Computed values

r2SCAN+rVV10 run on In2GeSe4 [C2/m, no. 12] finished: shear modulus = 25 GPa, Young's modulus = 64 GPa
r2SCAN meta-GGA run on Mg2NbN3 [R3c, no. 161] finished: calculated band gap = 2.09 eV
AFQMC on the volume (with the RPA's size correction) run on KSrGeNbO6 [P4/nmm, no. 129] finished: bulk modulus by AFQMC = 191 GPa, volume by AFQMC = 11.71 Å³ per atom, correction by AFQMC to the volume = -0.7 %
r2SCAN meta-GGA run on BaY2SnSe6 [Ima2] finished: energy of formation = -1.72 eV/atom
PBEsol+DMFT at 600 K with a fixed double counting, paramagnetic run on NiVTe2 [Pmna, no. 53], double counting: fixed, bands: pbesol, kelvin: 600 finished: paramagnet's gap by DMFT = 0.0 eV, mass enhancement by DMFT = 1.46, electronic heat capacity coefficient γ by DMFT, per formula unit = 9.1 mJ/(mol K²), paramagnet's largest lasting local moment along one axis by DMFT = 0.55 μB, largest instantaneous local moment along one axis by DMFT = 2.01 μB
r2SCAN meta-GGA run on Sc2Ta3Ir5 [P21/m] finished: net moment = 0.02 μB/atom
r2SCAN meta-GGA run on Ti4Mn4H [I4/mmm, no. 139] finished: volume = 12.9 Å³/atom
r2SCAN meta-GGA run on Sr2RhO5 [Pna21, no. 33] finished: shear modulus = 49 GPa, Young's modulus = 124 GPa
r2SCAN meta-GGA run on Ni2Cu3 [R-3m] finished: shear modulus = 71 GPa, Young's modulus = 187 GPa
r2SCAN meta-GGA run on Zr5B4 [R-3m, no. 166] finished: net moment = 0.00 μB/atom
r2SCAN meta-GGA run on SrOs2O6 [P-31m, no. 162] finished: energy of formation = -1.67 eV/atom
HSE06 hybrid DFT run on MnAl4O8 [P21/c] finished: largest atomic moment = 2.55 μB, magnetisation = 0.00 T, lead of parallel spins over the best other order = -16 meV per magnetic atom
r2SCAN meta-GGA run on CaRuSb2Te6 [Pm] finished: density = 5.67 g/cm³, energy above competing phases = 197 meV/atom, cohesive energy = 3.08 eV/atom
r2SCAN+U run on 2H-BaMnO3 [P63/mmc] finished: largest atomic moment = 2.54 μB, magnetisation = 0.00 T, lead of parallel spins over the best other order = -106 meV per magnetic atom; vs experiment: ordered moment = 1.31 μB (for Mn, 1.7 K, neutron powder diffraction)
r2SCAN meta-GGA run on V2P [Amm2] finished: density = 5.86 g/cm³, energy above competing phases = 11 meV/atom, cohesive energy = 5.10 eV/atom, states at Fermi level = 0.64 per eV per atom
r2SCAN meta-GGA run on Mo7S8 [P-1] finished: volume = 18.0 Å³/atom
r2SCAN+rVV10 run on ZnGe2Sb2 [C2/m] finished: calculated band gap = 0.00 eV
r2SCAN+U run on TlFeO(CO3) [P-1, no. 2] finished: density = 6.25 g/cm³, energy above competing phases = 36 meV/atom
r2SCAN meta-GGA run on MnCo3 [P4/mmm], (111) surface finished: surface energy = 2.44 J/m2
r2SCAN meta-GGA run on BaTiO [P-1, no. 2] finished: energy of formation = -1.85 eV/atom
r2SCAN meta-GGA run on ZrTiO4 [P2/c, no. 13] finished: energy of formation = -3.53 eV/atom; vs experiment: ZrTiO4 (Pbcn): formation enthalpy = -2024.1 kJ/mol (298 K)
DFT (PBEsol) run on TiFeAl [Cmcm, no. 63], (110)-oriented surface finished: surface energy = 2.28 J/m2
r2SCAN meta-GGA run on CsAgI2 [Cmc21, no. 36] finished: net moment = 0.00 μB/atom
r2SCAN meta-GGA run on Ru4C [R-3m, no. 166], spin-unpolarized finished: density = 11.44 g/cm³, cohesive energy = 6.42 eV/atom, states at Fermi level = 0.65 per eV per atom
DFT (PBEsol) run on LaCoC [P42/mmc] finished: bulk modulus = 132 GPa
r2SCAN+U+rVV10 run on CrVF7 [P-1] finished: net moment = 0.00 μB/atom
r2SCAN meta-GGA run on B2O3 [Cc, no. 9], (111)-oriented surface finished: surface energy = 0.73 J/m2; vs experiment: B2O3 (phase not stated): mean surface energy = 0.096 J/m² (solid)
r2SCAN+rVV10 run on AlRhS3 [P21/m, no. 11] finished: net moment = 0.00 μB/atom
r2SCAN+U run on CuCd4O5 [P-1] finished: energy above competing phases = 62 meV/atom
r2SCAN meta-GGA run on Ti3Nb2Sb [P-1] (remark: the magnetic order is undecided) finished: largest atomic moment = 0.33 μB, magnetisation = 0.09 T, size of the spin polarisation at Fermi level = 7 %, lead of parallel spins over the best other order = 2 meV per magnetic atom
r2SCAN meta-GGA run on V7Tc7Ni3Al4B14 [Amm2, no. 38], spin-unpolarized finished: volume = 9.9 Å³/atom
r2SCAN+rVV10 run on monoclinic InSe finished: energy to give off solid Se = 1.28 eV per Se atom